DFT results

GLLB-SC gives Mg$_{2}$GeO$_{4}$ (space group Fd$\bar{3}$m) (+1% biaxial strain in the (110) plane) a calculated lowest direct bandgap of 5.876 eV. In the lab, Mg2GeO4 (spinel, Fd-3m) shows an optical gap of 5.1 eV (film, spectroscopic ellipsometry). B3LYP gives LaCuS$_{2}$ (space group P2$_{1}$/c) a calculated VBM–CBM gap of 2.70 eV. PBE0 predicts that AgBiV$_{4}$O$_{12}$ (space group P$\bar{1}$) (at 5 GPa) has a calculated VBM–CBM gap of 2.48 eV. GGA-PBE predicts that ordered Ga$_{0.5}$Al$_{1.5}$O$_{3}$ (space group R3) (remark: without LO-TO splitting) has a maximum zone-center phonon frequency (no LO-TO splitting) of 701 cm^-1. LDA predicts that Al (space group Fm$\bar{3}$m) has an elastic stiffness coefficient c$_{44}$ of 38.51 GPa, a ν$_{VRH}$ of 0.318, a polycrystalline P-wave velocity of 6.795 km s⁻¹, a v$_{t}$ (polycrystal) of 3.508 km s⁻¹ and a Debye temperature from elastic constants of 466.0 K. Measurements on Al (Fm-3m) find a C44 of 28.3 GPa (fcc, single crystal), a Poisson's ratio of 0.345 (isotropic), a longitudinal speed of sound of 6320 m/s (acoustic wave velocities), a transverse speed of sound of 3040 m/s (298 K, rolled) and a Debye temperature of 428 K (compiled low-temperature limit). PBE+D3(BJ) predicts that BiSeI (space group Pnma) has a distance from bismuth to the furthest atom in its first coordination sphere of 2.863 Å. GFN1-xTB (tight binding) gives ordered Ga$_{0.75}$Al$_{0.25}$P (space group R3m) a volume of 22.2 A^3/atom. LDA predicts that ordered In$_{0.75}$Ga$_{0.125}$Al$_{0.125}$N (space group Pm) (remark: doubtful: it includes the strain energy of another functional's geometry) has a formation energy per atom of -0.37 eV atom⁻¹. optB88-vdW predicts that YScIn2N4 (space group Pmm2) (-0.8% uniaxial strain along [100]) has a volume of 13.2 A^3/atom. GGA-PBE gives TiAs (space group Fm$\bar{3}$m) a volume of 17.5 A^3/atom. r²SCAN predicts that FeAlO$_{3}$ (space group R32) (at 6 GPa) has a net magnetization of 0.00 μB per atom. In experiments on FeAlO3 (orthorhombic, Pna21) at ambient pressure, the saturation moment per atom is 0.08 μB (powder, approximate, spontaneous magnetization per Fe). LDA predicts that InC (space group P63mc) has a N(E) within ~0.2 eV of E$_{F}$ of 0.668 states/eV per atom and a Fermi-surface average of v$_{F}$ of 4.867 10⁵ m/s. GGA-PBEsol gives Sn$_{3}$Si$_{3}$CGe$_{5}$ (space group P3m1) a volume of 22.6 A^3/atom. GGA-PBE gives FeBN$_{2}$ (space group P$\bar{6}$m2) a D(E$_{F}$) of 0.432 states/eV per atom and a Fermi-surface average of v$_{F}$ of 3.118 10⁵ m/s. GFN1-xTB (tight binding) gives wurtzite Si$_{0.5}$Ge$_{0.5}$ (space group P6$_{3}$mc) (-2.4% biaxial strain in the (0001) plane, other dimensions held) an elastic strain energy of 16.82 meV per atom and an average in-plane stress (tensile positive) of -5.147 GPa. GGA-PBEsol predicts that Ba$_{2}$Zr$_{2}$Ni$_{3}$O$_{8}$ (space group I4/mmm) has a N(E) within ~0.4 eV of E$_{F}$ of 0.504 states/eV per atom, a spin polarization around the Fermi energy of -3.21 % and a largest on-site spin moment of 0.175 μB. r²SCAN predicts that CdZn4SSe4 (space group Imm2) (+3.6% shear strain between [001] and [100]) has a mean distance to the closest neighbouring atom of 2.422 Å, a shortest bond length from Zn to its first coordination sphere of 2.332 Å and a distance from zinc to the furthest atom in its first coordination sphere of 2.476 Å. LDA predicts that TiTeSe (space group P3m1) (on the lattice of PdTeSe) has a Fermi-surface average of v$_{F}$ of 2.271 10⁵ m/s. GGA-PBE gives B$_{2}$AsSb (space group P3m1) (-1.6% biaxial strain in the (0001) plane) an elastic strain energy of 8.368 meV per atom and an average in-plane stress (tensile positive) of -5.156 GPa. PET-MAD-S 1.6 (machine-learned potential) predicts that ZrGeSi$_{4}$N$_{8}$ (space group R3m) has a volume of 9.5 A^3/atom. MACE-MPA-0 (machine-learned potential) predicts that CuZrN$_{2}$ (space group R$\bar{3}$m) (remark: without LO-TO splitting) has a maximum zone-center phonon frequency (no LO-TO splitting) of 491 cm^-1. LDA (VWN) gives Fe$_{4}$C (space group Pm$\bar{3}$m) (on the lattice of V4C) a N(E) within ~0.2 eV of E$_{F}$ of 1.311 states/eV per atom, a spin polarization around the Fermi energy of -35.46 % and a largest on-site spin moment of 2.973 μB. r²SCAN gives ordered AgGa$_{0.5}$Al$_{0.5}$O$_{2}$ (space group P$\bar{3}$m1) (remark: doubtful: it includes the strain energy of another functional's geometry) a formation energy per atom of -1.78 eV atom⁻¹. PET-OMAD-S (machine-learned potential) gives Na$_{3}$BiSe$_{3}$ (space group P2$_{1}$3) (remark: without LO-TO splitting) a maximum zone-center phonon frequency (no LO-TO splitting) of 186 cm^-1.